DFT results

## ScInGaCrO6 (R3)
PBEsol+SOC results
largest local magnetic moment (spin contribution): 2.775 μ_B
maximum absolute local orbital moment: 0.036 μ_B

## TiNiO3 (R3c)
MGGAC results
remark: not the ground state
largest local magnetic moment (spin contribution): 1.692 μ_B
measured: TiNiO3 (R-3): ordered moment 2.25 μB (powder, for Ni, neutron diffraction)